{"formula": "orthorhombic GeMgO3", "sg": "Pnma", "xc": "DFT-HSE06", "calculated bandgap [eV]": 4.70, "lab value": "GeMgO3 (Pbca): optical gap 5.68 eV (polycrystal, 295 K, diffuse reflectance)"}
{"formula": "N-melilite (N4O3Si3Y2)", "xc": "DFT-HSE06", "calculated bandgap [eV]": 4.10}
{"formula": "rhombohedral B16CeIn9O48Sc6", "sg": "R-3", "xc": "DFT-HSE06", "calculated bandgap [eV]": 3.08}
{"formula": "cubic ordered TaPtIn0.75Ga0.25", "sg": "P-43m", "xc": "evGW0", "calculated bandgap [eV]": 1.45}
{"formula": "hexagonal NTa", "sg": "P-6", "xc": "DFT-r2SCAN", "calculated bandgap [eV]": 0.00, "lab value": "NTa (ε, hexagonal B35): band gap 0 eV (a metal, no gap)"}
{"formula": "Sr2MnGeO6", "sg": "Fm-3m", "xc": "r²SCAN+rVV10", "calculated bandgap [eV]": 0.77}
{"formula": "Y2Al25N27", "sg": "P3m1", "xc": "DFT-r2SCAN", "calculated bandgap [eV]": 0.50}
{"formula": "tetragonal CdGa2GeN4", "sg": "I-42m", "xc": "DD-RSH-CAM with spin-orbit coupling", "calculated bandgap [eV]": 2.67}
{"formula": "double perovskite Br6Cs2NaSc", "xc": "DFT-HSE06", "calculated bandgap [eV]": 4.54}
{"formula": "monoclinic O8ReVZr", "sg": "P21", "xc": "DFT-HSE06", "calculated bandgap [eV]": 3.12}
{"formula": "CaGa12O19", "sg": "P63mc", "xc": "DFT-HSE06", "calculated bandgap [eV]": 3.91}
{"formula": "Ba8Zr5W2O24", "sg": "Cmmm", "xc": "DFT-r2SCAN", "calculated bandgap [eV]": 2.83}
{"formula": "orthorhombic B2Fe3O6", "sg": "Pnnm", "xc": "DFT-HSE06", "calculated bandgap [eV]": 3.14}
{"formula": "AgNiO2", "sg": "P1", "xc": "DFT-r2SCAN", "calculated bandgap [eV]": 0.00}
{"formula": "LuZrSn", "sg": "P4/nmm", "xc": "DFT-r2SCAN", "calculated bandgap [eV]": 0.00}
{"formula": "Rb5Sc4O8", "sg": "Cmmm", "xc": "r²SCAN+rVV10", "calculated bandgap [eV]": 0.00}